First-principles data

We ran GGA-PBEsol on TaRu3 (Pm-3m) and found that its DOS within ~0.2 eV of EF is 1.152 states/eV per atom and its average vF is 4.670 10⁵ m/s.

We ran SevenNet-0 (machine-learned potential) on BaSc2HfO6 (I-42m) and found that its lowest ω_opt(Γ) (< 0 if imaginary) is -221.7 cm-1.

We ran GGA-PBE on HfTiO4 (I-4m2) and found that its lowest ω_opt(Γ) (< 0 if imaginary) is -140.1 cm-1, its relative permittivity εr (electronic contribution, averaged over directions) is 5.387, its static refractive index n(0) averaged over directions is 2.321 and its optical birefringence (extraordinary minus ordinary) is -0.146. As measured, HfTiO4 (orthorhombic, Pbcn) has a refractive index of 2.08 (film, at 550 nm, as deposited, XPS Hf:Ti 0.48:0.52).

When HfSnO4 (I4_1/a) (at 12 gigapascals) is calculated with r²SCAN, the dilatation ΔV/V is -5.179 %.

We ran r²SCAN on ZrTaTi2Si4 (Pmmm) (at 8 gigapascals) and found that its DOS within ~0.2 eV of EF is 0.468 states/eV per atom.

When Sn3GeTe3Se (R3m) ((0001)-plane biaxial strain: -3%) is calculated with r²SCAN, the volume per atom is 31.1 Å3/atom.

We ran rigid-ion Morse (force field) on ZrSi3O8 (P-4m2) ((001)-plane biaxial strain: -3%) and found that its volume per atom is 19.9 Å3/atom.

We ran GGA-PBEsol on Ti4CN3 (C2/m) (+1% biaxial strain in the (010) plane) and found that its DOS within ~0.2 eV of EF is 0.379 states/eV per atom.

We ran HSEsol on Cu2H2OS (Pm) ((001)-plane biaxial strain: -1.6%) and found that its calculated bandgap is 1.34 eV.

We ran rev-vdW-DF2 on ScSbSeTe2 (R3m) and found that its ρ is 5.797 g/cc, its mean NN distance is 2.881 Å, its length of lattice vector a is 4.097 Å, its length of lattice vector c is 29.61 Å and its average of the 6 shortest interatomic distances from the Sc site is 2.846 Å.

When Au7Cu (C2/m) (under biaxial strain of +3% in the (100) plane, other dimensions fixed) is calculated with EAM (force field), the strain energy is 28.52 meV per atom and the average in-plane normal stress (+ tensile, − compressive) is 8.576 GPa.

We ran PET-MAD-S 1.6 (machine-learned potential) on RhPd2 (C2/m) (-0.75% uniaxial strain along [100]) and found that its volume per atom is 14.5 Å3/atom.

We ran r²SCAN on Mg3FeB8 (Cmmm) (+1.5% biaxial strain in the (001) plane, other dimensions held) and found that its calculated bandgap is 0.00 eV.

When GaBAsSb (R3m) is calculated with DFT-LDA, the length of lattice vector a is 3.269 Å, the length of lattice vector c is 24.77 Å, the ρ is 6.023 g/cc, the mean NN distance is 2.233 Å, the shortest bond length from As to its first coordination sphere is 1.996 Å and the longest As–X distance (X = first-shell neighbor) is 1.996 Å.

When Ca2FeTaO6 (I4/m) is calculated with RPBE (remark: not the ground state), the largest local magnetic moment (spin contribution) is 3.996 Bohr magnetons.

We ran PET-OMat-S (machine-learned potential) on CrBC (P-6m2) (remark: without LO-TO splitting) and found that its highest-frequency Γ mode without LO–TO splitting is 1077 cm-1.

We ran GGA-PBE on an ultrathin sheet of MoSSe and found that its lowest ω_opt(Γ) (< 0 if imaginary) is 200.4 cm-1.

We ran revPBE on Co3CdN (Pm-3m) and found that its volume per atom is 11.6 Å3/atom. When it is measured, the volume is 11.34 Å³/atom (diffraction).

When beta-Co is calculated with GGA-PBE, the volume per atom is 10.9 Å3/atom. Experimentally, it has a volume of 11.13 Å³/atom (diffraction).

When rock-salt ZrN (Fm-3m) is calculated with GGA-PBEsol, the volume per atom is 11.8 Å3/atom. When ZrN (Fm-3m) is measured, the volume is 11.99 Å³/atom (diffraction).

When Fe5Ni (Cmmm) (uniaxial [100] strain of -1%) is calculated with GGA-PBEsol, the longest Ni–X distance (X = first-shell neighbor) is 2.411 Å and the avg. transverse strain εT is 0.420 %.

We ran GGA-PBE on Sn2SiGeSe8 (Imm2) (remark: doubtful: it includes the strain energy of another functional's geometry) and found that its formation enthalpy is -0.04 eV atom⁻¹.

When tetragonal Ag2HgI4 ((001)-plane biaxial strain: +1.2%) is calculated with GFN1-xTB (tight binding), the strain energy is 0.757 meV per atom and the average in-plane normal stress (+ tensile, − compressive) is 0.263 GPa.

When SrCu2Sb2 (P4/nmm) ((001)-plane biaxial strain: -1%) is calculated with PET-OMAD-S (machine-learned potential), the volume per atom is 21.5 Å3/atom.

We ran SevenNet-0 (machine-learned potential) on YIr (Pm-3m) (on the lattice of LuIr) and found that its isotropic aggregate VP is 4.303 km/s, its vt (polycrystal) is 1.748 km/s and its Debye temperature from elastic wave velocities is 221.2 K.

When Ni2SSe (P-6m2) (at 3 gigapascals) is calculated with PET-MAD-S 1.6 (machine-learned potential), the volume per atom is 13.9 Å3/atom.

When MoV4P5 (R-3m) (at 8 GPa) is calculated with GGA-PBE, the DOS within ~0.2 eV of EF is 0.956 states/eV per atom.

We ran GGA-PBE on pre-perovskite PbTiO3 (I4/m) ((110)-plane biaxial strain: -1.5%) and found that its volume per atom is 15.0 Å3/atom. Experiment gives unstrained PbTiO3 (I4/m) a volume of 14.65 Å³/atom (293 K, diffraction).

We ran PET-OMAD-S (machine-learned potential) on Mg2SnPBr3 (P4/mmm) and found that its formation enthalpy is -0.91 eV atom⁻¹.

We ran PET-MAD-S 1.6+D3(BJ) (machine-learned potential) on WMo3S2Se6 (Cm) ((100)-plane biaxial strain: -4.5%) and found that its strain energy is 59.03 meV per atom and its average in-plane normal stress (+ tensile, − compressive) is -10.73 GPa.

We ran GGA-PBE on CdGeN2 (R3m) (cell parameters taken from CdSiN2) (remark: doubtful) and found that its DOS within ~0.2 eV of EF is 0.080 states/eV per atom.

When TiMoP (Pmn2_1) ((001)-plane biaxial strain: -1.2%) is calculated with PET-MAD-S 1.6 (machine-learned potential), the volume per atom is 14.0 Å3/atom.